When tetragonal Ba2PbSnO6 [P4/mmm] (-1% axial strain in the [110] direction) is calculated with r²SCAN, the lattice parameter a is 5.940 Å, the cell length c is 4.224 Å, the mass per unit volume is 7.761 g cm⁻³, the mean nearest-neighbour (NN) spacing is 2.250 Å, the shortest Sn–neighbor distance in the first coordination shell is 2.037 Å and the distance from Sn to its farthest first-shell neighbor is 2.112 Å.
When orthorhombic ZnGeN2 [Pna21] (-0.5% (100) biaxial strain) is calculated with PBE, the lattice parameter a is 5.536 Å, the b-axis lattice constant is 6.467 Å, the cell length c is 5.228 Å, the mass per unit volume is 5.892 g cm⁻³, the mean nearest-neighbour (NN) spacing is 1.921 Å and the shortest N–neighbor distance in the first coordination shell is 1.878 Å. As measured, ZnGeN2 (ordered orthorhombic, wurtzite-derived, Pna21) has a = 6.45, b = 5.462, c = 5.193 Å (powder X-ray diffraction, on the paper's own axes).